{"compound": "InAl5P2As4", "space_group": "Pm", "system": "neutral arsenic vacancy (site 2 of 4), 24-atom cell, chemical potentials of the pure elements", "method": "LDA", "remark": "doubtful: it includes the strain energy of another functional's geometry", "ΔEf [eV]": 2.7}
{"compound": "BeCdSn2As4", "space_group": "I-42m", "system": "lithium-for-beryllium substitution, 1 out of 5", "method": "GGA-PBEsol", "energy of substitution [eV]": 0.4}
{"compound": "Ba3Pd2PtMn3Ga3", "space_group": "Cm", "method": "LDA", "magnetization M [μ_B/atom]": 0.8}
{"compound": "Ti5Ge3", "space_group": "P63/mcm", "system": "Au substituting for Ge, 1 in 12", "method": "r²SCAN", "energy of substitution [eV]": 1.3}
{"compound": "Hf2Ge", "space_group": "I4/mcm", "system": "manganese-for-germanium substitution, 1 out of 8", "method": "SCAN+rVV10", "electronic DOS in a window of about ±0.4 eV centered on the Fermi energy [states/eV per atom]": 0.638, "spin polarization near the Fermi level [%]": -3.95, "M_tot per cell [μB]": 3.695, "largest on-site spin moment [μB]": 2.971}
{"compound": "KMnF3", "space_group": "I4/mcm", "system": "Ga substituting for Mn, 1 in 8", "method": "HSEsol", "remark": "doubtful", "calculated largest energy gap near the Fermi level [eV]": 1.931}
{"compound": "ScFeGa3", "space_group": "Pm-3m", "system": "zinc-for-gallium substitution (10-fold site), 1 out of 18", "method": "r2SCAN+rVV10", "electronic DOS in a window of about ±0.4 eV centered on the Fermi energy [states/eV per atom]": 0.482, "spin polarization near the Fermi level [%]": -27.11, "M_tot per cell [μB]": 10.23, "largest on-site spin moment [μB]": 2.054}
{"compound": "NpFe2Si2", "space_group": "I4/mmm", "system": "(100) facet, 7.8 Å thick", "method": "LDA", "remark": "doubtful: the result may have an error that comes from the set-up or the analysis", "largest on-site spin moment [μB]": 3.091}
{"compound": "Cu2HgGeS2Se2", "space_group": "C2", "system": "iodine-for-selenium substitution, 1 out of 8", "method": "r²SCAN", "unit-cell parameter a [angstrom]": 12.21, "b lattice parameter [angstrom]": 5.683, "unit cell dimension c [angstrom]": 5.694, "⟨d⟩ from the doped site to its 4 NNs [angstrom]": 2.815, "relative change in volume per atom [%]": 2.815}
{"compound": "NaSr4B3N6", "space_group": "Im-3m", "method": "WC", "V/N [Å3/atom]": 15, "lab value": "volume = 15.48 Å³/atom (diffraction)"}
{"compound": "UHg2", "space_group": "P6/mmm", "system": "(10-10) facet, 13.2 Å thick", "method": "GGA-PBEsol", "magnetization M [μ_B/atom]": 1.2}
{"compound": "EuAgSeF", "space_group": "P4/nmm", "system": "(101) facet, 11.1 Å thick", "method": "GGA-PBEsol", "electronic DOS in a window of about ±0.2 eV centered on the Fermi energy [states/eV per atom]": 2.494, "spin polarization near the Fermi level [%]": 98.47, "largest on-site spin moment [μB]": 6.721}
{"compound": "Ni3Cu4", "space_group": "C2/m", "system": "(001) facet, 15.6 Å thick", "method": "r²SCAN", "electron work function [eV]": 4.4}
{"compound": "MoSiGe", "space_group": "P3212", "method": "GGA-PBEsol", "remark": "doubtful", "Im(ñ) at 589 nm": 2.420}
{"compound": "Fe6Pd8CoNi", "space_group": "Cmmm", "method": "HISS", "remark": "doubtful: it includes the strain energy of another functional's geometry", "excess enthalpy over a mechanical mixture of I4/mmm Fe3Pd4Ni and I4/mmm Fe3Pd4Co [meV/atom]": -1.389}
{"compound": "Ba2Pd4GaSb3", "space_group": "P-4m2", "method": "BEEF-vdW", "electronic DOS in a window of about ±0.4 eV centered on the Fermi energy [states/eV per atom]": 0.552}
{"compound": "Ba2Cu3Se2O2", "space_group": "I4/mmm", "method": "r²SCAN", "V/N [Å3/atom]": 18}
{"compound": "1T-platinum(IV) sulfide", "space_group": "P-3m1", "system": "antimony-for-sulfur substitution, 1 out of 18", "method": "r2SCAN+D3(BJ)", "unit-cell parameter a [angstrom]": 3.579, "⟨d⟩ from the doped site to its 3 NNs [angstrom]": 2.639}
{"compound": "TaMn4Ru", "space_group": "F-43m", "system": "Ni substituting for Ru, 1 in 4", "method": "TPSS", "remark": "doubtful: the average over energy may be far from the value at the Fermi level itself, and can even change the other way", "electronic DOS in a window of about ±0.4 eV centered on the Fermi energy [states/eV per atom]": 1.257}
{"compound": "Zr5Pb3Se", "space_group": "P63/mcm", "system": "tellurium-for-selenium substitution, 1 out of 4", "method": "PET-OMat-S (machine-learned potential)", "energy of substitution [eV]": 1.6}
{"compound": "SnZn2HgS4", "space_group": "P-42m", "method": "HSE", "E_form [eV atom⁻¹]": -0.5}
{"compound": "Zr6IrBi2", "space_group": "P-62m", "method": "SCAN", "electronic DOS in a window of about ±0.4 eV centered on the Fermi energy [states/eV per atom]": 0.783}
{"compound": "TaNb2Mo3", "space_group": "P4/mmm", "system": "(110) facet, 9.0 Å thick", "method": "HSE", "remark": "doubtful: it includes the strain energy of another functional's geometry", "γ_surf [J/m2]": 2.9}
{"compound": "ordered In0.5Ga0.5As", "space_group": "Pmc21", "system": "neutral arsenic-on-gallium antisite, 32-atom cell, chemical potentials of the pure elements", "method": "HSE", "remark": "doubtful: it includes the strain energy of another functional's geometry", "ΔEf [eV]": 2.3}
{"compound": "Y3Rh2Sn", "system": "(101) film, about 10 Å thick (on the ordered crystal's own axes), with Ir for the outermost Rh", "method": "GGA-PBEsol", "electron work function [eV]": 3.4}
{"compound": "CoNi", "space_group": "P-6m2", "system": "(11-20) facet, 3.7 Å thick", "method": "GGA-PBEsol", "γ_surf [J/m2]": 2.9}
{"compound": "ordered Ag2CdSn0.5Ge0.5S4", "space_group": "Pm", "method": "HSE", "E_form [eV atom⁻¹]": -0.4}
{"compound": "Ti2PtAl3", "space_group": "Cmmm", "system": "(100) facet, 9.5 Å thick", "method": "PET-OMAD-S (machine-learned potential)", "γ_surf [J/m2]": 1.9}
{"compound": "MgY3Pd2CuAl2", "space_group": "Amm2", "method": "BLYP", "electronic DOS in a window of about ±0.4 eV centered on the Fermi energy [states/eV per atom]": 0.644}
{"compound": "MoPt6Ni5", "space_group": "Immm", "method": "PET-OMat-S (machine-learned potential)", "compression modulus [GPa]": 221}
{"compound": "MgZn2SSe2", "space_group": "P3m1", "system": "(11-20) facet, 8.0 Å thick", "method": "r²SCAN", "calculated band gap Eg [eV]": 2.8}
{"compound": "Mg2Au4AgAl", "space_group": "R-3m", "system": "(11-20) facet, 6.8 Å thick", "method": "HSEsol", "electronic DOS in a window of about ±0.2 eV centered on the Fermi energy [states/eV per atom]": 0.319}